First-principles data

Zr<sub>3</sub>Pt (P6<sub>3</sub>/mmc, No. 194) | DFT (PBE) | volume per atom 20.6 Å^3/atom
cesium carbonate (P6<sub>3</sub>/mcm, No. 193) | MACE-MPA-0 (machine-learned potential) | heat of formation -1.79 eV/atom; vs experiment: Cs2CO3 (P21/c): formation enthalpy -1119 kJ/mol (298 K)
Fe<sub>5</sub>Co<sub>4</sub>Ni (Cmmm, No. 65), +2.4% (001) biaxial strain | DFT (PBEsol) | magnetic moment per atom 2.12 μB per atom; vs experiment: unstrained Fe5Co4Ni (alloy, Im-3m): saturation moment per atom 2.126 μB (300 K, VSM saturation at room temperature)
W<sub>2</sub>NbCrN<sub>4</sub> (P3m1, No. 156), -2% (0001) biaxial strain | DFT (r2SCAN) | electronic density of states near the Fermi level (within about 0.4 eV) 0.434 states/eV per atom | strain energy per atom 19.27 meV per atom | average in-plane stress (tensile positive) -16.42 GPa